Zr2CoNiSi2 (C2/m), -0.75% uniaxial strain along [100] by HSE12s → calculated band gap 0.0 eV
C12H6N2O2S2 (P21/c), at 6 GPa by HSE06+D3(BJ) → calculated smallest direct gap 1.398 eV, hole mass (harmonic mean over directions) 1.481 m_e
monoclinic Mg2CdZnS4 (#8), R3m atomic arrangement by HSE06 → calculated band gap 3.1 eV
orthorhombic C13H9NSe (#19), under 1 GPa pressure by MACE-MPA-0+D3(BJ) (machine-learned potential) (remark: doubtful: it relaxed to a cell whose proportions differ from the given one's by over 8%) → volume 10 Å³/atom [measured: C13H9NSe (P212121) at ambient pressure: volume 10.91 Å³/atom (163 K, diffraction)]
monoclinic GaAl3As2P2 (#6), uniaxial strain ε = -4.5% along [010] by HSE06@PBE → calculated smallest direct gap 1.754 eV
tetragonal CaAl2Te4 (#97) by PBEsol → formation energy -0.7 eV/atom
tetragonal CoNi6Sb (#123) by PET-OMat-S (machine-learned potential) → lowest optical phonon at the zone centre (negative if imaginary) 108.9 cm⁻¹
cubic Pb2ZrTaO6 (#225) by HSE06 → formation energy -2.3 eV/atom